Calculated properties

HISS+SOC run on intermetallic VWPt2 [Cmmm] finished: volume = 14.4 Å³ per atom
DFT-LDA run on CuSc4AlTe8 [P-42m] finished: volume = 31.9 Å³ per atom
r2SCAN meta-GGA run on strontium zinc gallium germanide SrZn2GaGe [Imm2] finished: volume = 20.1 Å³ per atom
DFT (PBEsol) run on neodymium scandium silicide NdScSi [I4/mmm] finished: volume = 23.3 Å³ per atom
r2SCAN+rVV10 run on intermetallic MnRuNiGa [I-4m2] finished: volume = 12.6 Å³ per atom
r2SCAN meta-GGA run on lead telluride PbTe2 [Pnnm] finished: volume = 39.4 Å³ per atom
HSE06 hybrid DFT run on TiP-type MoC, at p = 4 GPa finished: volume = 10.1 Å³ per atom
HISS run on In4N3As [P3m1] finished: volume = 17.7 Å³ per atom
r2SCAN meta-GGA run on Y4PdZn [P4/mmm] finished: volume = 26.2 Å³ per atom
DFT (PBEsol) run on indium aluminum nitride In4AlN5 [R3m] finished: volume = 14.5 Å³ per atom
r2SCAN meta-GGA run on BaSbBi [Cmmm], at p = 4.5 GPa finished: volume = 32.8 Å³ per atom
PBEsol+D3(BJ) run on CdSnAsSb [R3m], +1.5% [0001] uniaxial strain finished: volume = 30.1 Å³ per atom
r2SCAN meta-GGA run on magnesium hafnium zirconium nitride Mg2HfZrN4 [P2/m] finished: volume = 11.3 Å³ per atom
SOGGA run on intermetallic WAg2Ni [Pmmm] finished: volume = 14.6 Å³ per atom
CAM-B3LYP run on GePb2Te3 [P-3m1], at p = 6 GPa finished: volume = 29.6 Å³ per atom
r2SCAN meta-GGA run on BaLuO6Br [P312] finished: volume = 15.7 Å³ per atom
HSE06 hybrid DFT run on magnesium mercury selenide MgHg2Se3 [Cm] finished: volume = 28.4 Å³ per atom
r2SCAN meta-GGA run on Lu4SnN2S [P-6m2] finished: volume = 17.6 Å³ per atom
optB88-vdW run on CaLuSeS [R3m] finished: volume = 22.5 Å³ per atom
HSE06 hybrid DFT run on CaAg2 [Imma] finished: volume = 23.9 Å³ per atom [experimental value: volume = 23.05 Å³/atom (diffraction)]
SevenNet-0 (machine-learned potential) run on Mg2Sc2Cu [I4/mmm], -0.5% uniaxial strain along [100] finished: volume = 21.2 Å³ per atom
optB86b-vdW run on MgCd3S2Se2 [R3m] finished: volume = 26.5 Å³ per atom
HSE06 hybrid DFT run on Nb4VCrC2N4 [Cm], -1.5% equibiaxial strain in (100) finished: volume = 9.8 Å³ per atom
DFT (PBEsol) run on intermetallic Rh5Pb3 [Cmmm] finished: volume = 16.8 Å³ per atom